Simulation summary

Formula; Space group; Case; Theory; Remark; Result; measured
intermetallic Sr₄Mg₃Ag; #123; (110) slab, 8.6 Å thin film; HSE06; -; computed band gap 0.00 eV; -
nickel zinc arsenide NiZnAs; #129; neutral Zn-on-Ni antisite (Zn_Ni), 24-atom simulation cell; PBEsol+DMFT; -; "largest lasting moment of a d shell in the paramagnet 0.054 μB; largest instantaneous moment of a d shell 0.941 μB"; -
intermetallic NbMo; #221; -; TPSS; -; density of states within about 0.4 eV of the Fermi level 0.694 states/eV per atom; -
MoReS2Te2; Imm2; neutral Te-on-S antisite (next to 2 Mo and 1 Re), 24-atom cell, from the pure elements; PBEsol; -; formation energy 1.24 eV; -
Hf2TaSn2Se10; C2/m; sheet, 2 layers; PBEsol; doubtful: the cells may differ in a second way, such as a distortion that only some of them made, so their differences needn't come from the stated change; density of states within about 0.2 eV of the Fermi level 0.138 states/eV per atom; -
nickel trifluoride (NiF₃); #148; (112̄0) slab, 9.6 Å thin film; HSE06; doubtful: it includes the strain energy of another functional's geometry; surface energy 0.26 J/m²; -
zirconium cobalt germanide Zr₂CoGe; #11; (001) slab, 20.6 Å thin film; r2SCAN+rVV10; -; work function 2.94 eV; -
TlNi3O6; C2/m; (010) surface, 8.4 Å film; PBEsol+DMFT; -; "largest lasting moment of a d shell in the paramagnet 0.997 μB; largest instantaneous moment of a d shell 1.389 μB"; -
Zn₂Ge₂P₃As; #5; -; LDA; -; computed band gap 0.94 eV; -
germanium disulfide (GeS₂); #137; Bi on the Ge site (Bi_Ge), substituted fraction x = 1/8; PBEsol+D3; doubtful: it includes the strain energy of another functional's geometry; substitution energy 1.56 eV; -
WSnS₂Te₂; #8; 2D form, 2 monolayers; HSE06; -; density of states within about 0.2 eV of the Fermi level 0.276 states/eV per atom; -
WReSe4; -; sheet; LDA; doubtful: it includes the strain energy of another functional's geometry; formation energy -0.31 eV per atom; -
A15 Nb3Si; Pm-3n; Ni substituting for Nb, 1 in 24; LDA; doubtful: it includes the strain energy of another functional's geometry; substitution energy -0.08 eV; -
V2MoMn; F-43m; -; SevenNet-0 (machine-learned potential); -; lowest optical phonon at the zone centre (negative if imaginary) 149.5 cm⁻¹; -
TaIr; Pmma; -; r²SCAN; -; volume 15.8 Å³ per atom; volume = 15.47 Å³/atom (diffraction)
intermetallic Pt₆Cu₅; #1; Zn on the Cu site (Zn_Cu) (site 4 of 5), substituted fraction x = 1/15; PBEsol; -; density of states within about 0.4 eV of the Fermi level 0.710 states/eV per atom; -